DFT (r2SCAN) predicts that Ga2Hf (Cmcm) has a lowest optical phonon at the zone centre (negative if imaginary) of 72.48 cm⁻¹.
DFT (r2SCAN) predicts that HfO4Sn (I-4m2) has a formation energy of -2.8 eV per atom.
hybrid DFT (HSE06) gives MgSr5 (P-62m) (in the Ca5Mg lattice) a calculated band gap of 0.0 eV.
WC gives F2NaS2 (C2/m) a density of states within about 0.2 eV of the Fermi level of 0.080 states/eV per atom.
PET-OMat-S (machine-learned potential) predicts that Li2ZnSnTe4 (I-42m) has a volume of 32 Å³ per atom.
hybrid DFT (HSE06) predicts that ordered Na0.5Li0.5VS2 (P-3m1) has a lowest optical phonon at the zone centre (negative if imaginary) of 67.50 cm⁻¹.
DFT (PBEsol) gives InGaSSe (Pmn21) a bulk modulus of 32 GPa.
SevenNet-l3i5 (machine-learned potential) gives S5SeTaV2 (P3m1) (remark: doubtful: it includes the strain energy of another functional's geometry) a formation energy of -0.9 eV per atom.
PBEsol+DMFT predicts that O6PdV2 (P-1) (in the CuV2O6 lattice) has a largest lasting moment of a d shell in the paramagnet of 0.029 μB and a largest instantaneous moment of a d shell of 1.438 μB.
hybrid DFT (HSE06) predicts that ordered In0.25Ga0.75P0.75As0.25 (P3m1) has a lowest optical phonon at the zone centre (negative if imaginary) of 54.24 cm⁻¹.
PET-OMat-S (machine-learned potential) predicts that MoV7 (I4/mmm) (remark: without LO-TO splitting) has a highest zone-center phonon frequency of 274 cm⁻¹.
DFT (PBEsol) gives anti-NiAs-type niobium nitride (-0.5% (11-20) biaxial strain) a volume of 10 Å³ per atom. Experiment gives unstrained NbN (P63/mmc) a volume of 10.55 Å³/atom (diffraction).
PBEsol+SOC gives AlCu3Ni2O6 (C2/m) a net magnetic moment of 0.2 μB per atom.
DFT (r2SCAN) gives Ge4PbSi3 (R3m) a volume of 24 Å³ per atom.
DFT-LDA predicts that V4CN3 (P2/m) (on the lattice of Nb4CN3) has a density of states within about 0.2 eV of the Fermi level of 0.779 states/eV per atom.
DFT (r2SCAN) gives ordered Cs0.5K1.5AuP (Pm) a mean distance from the P site to its 2 nearest neighbours of 2.403 Å.
r2SCAN0 predicts that IrPS (P2_13) has a volume of 15 Å³ per atom.
SevenNet-l3i5 (machine-learned potential) gives cubic zirconia (Fm-3m) a volume of 11 Å³ per atom. Experiment gives it a volume of 11.34 Å³/atom (diffraction).
DFT (PBEsol) predicts that NbNi2 (Fmmm) (remark: doubtful: it relaxed to a cell whose proportions differ from the given one's by over 8%) has a density of states within about 0.4 eV of the Fermi level of 0.614 states/eV per atom.
SG4 predicts that dicopper tin trisulfide (Imm2) has a volume of 19 Å³ per atom. As measured, Cu2SnS3 (Cc) has a volume of 20.11 Å³/atom (diffraction).
DFT (PBEsol) gives F3FrK2 (P-3m1) a lowest optical phonon at the zone centre (negative if imaginary) of 50.56 cm⁻¹, a mean electronic relative permittivity of 2.303, a long-wavelength refractive index (mean over directions) of 1.518 and a birefringence (extraordinary less ordinary index) of -0.036.
SOGGA11 predicts that PtNiCuAl3 (P3m1) has a volume of 14 Å³ per atom.
hybrid DFT (HSE06) predicts that Be2Cd3S4Te (R3m) has a calculated smallest direct gap of 1.909 eV and a hole mass (harmonic mean over directions) of 0.393 m_e.
DFT (r2SCAN) gives CsRbCaThSe4 (P2/m) (remark: doubtful) a hole mass (harmonic mean over directions) of 0.771 m_e.
hybrid DFT (HSE06) predicts that Rb2NbF4 (I4/mmm) (remark: doubtful: it relaxed to a cell whose proportions differ from the given one's by over 8%) has a density of states within about 0.2 eV of the Fermi level of 0.674 states/eV per atom.
hybrid DFT (HSE06) predicts that CuPt3 (P4/mmm) has a density of states within about 0.4 eV of the Fermi level of 0.869 states/eV per atom.
MVS predicts that MoNiSi2 (Cm) has a density of states within about 0.2 eV of the Fermi level of 0.505 states/eV per atom and a mean Fermi velocity of 2.875 10⁵ m/s.
PBEsol+D3(BJ) gives ordered CdS0.8Te0.2 (I-4m2) (remark: doubtful: it includes the strain energy of another functional's geometry) a formation energy of -0.6 eV per atom.
DFT (PBEsol) predicts that ordered Mg0.5Cd0.25Zn0.25O (P-4m2) has a lowest optical phonon at the zone centre (negative if imaginary) of 77.05 cm⁻¹, a mean electronic relative permittivity of 4.205 and a long-wavelength refractive index (mean over directions) of 2.051.
AM05 gives WC-type hafnium monosulfide a density of states within about 0.4 eV of the Fermi level of 0.127 states/eV per atom.
PET-OMAD-S (machine-learned potential) gives CaAg2Se2 (P-3m1) a formation energy of -0.8 eV per atom.
r2SCAN+SOC gives ordered Mg0.25Cd0.25Zn0.5S (Cm) (+0.8% (001) biaxial strain) a calculated band gap of 2.5 eV.